Computed values

Crystal  Space group  Case  Functional  Result  measured
RbVF3  Pm-3m  -  PET-OMat-S (machine-learned potential)  volume 15.6 Å³/atom  volume = 14.63 Å³/atom (diffraction)
CaCu5-type LaCo5  P6/mmm  at 6 GPa  PBEsol  volume 13.2 Å³/atom  LaCo5 (P6/mmm) at ambient pressure: volume = 14.96 Å³/atom (diffraction)
Zn3Ge3P4F4  Imm2  -  PET-OMAD-S (machine-learned potential)  volume 17.4 Å³/atom  -
AgCuIn2  Pmm2  -  LAK  density of states within about 0.2 eV of the Fermi level 0.253 states/eV per atom; mean Fermi velocity 10.19 10⁵ m/s  -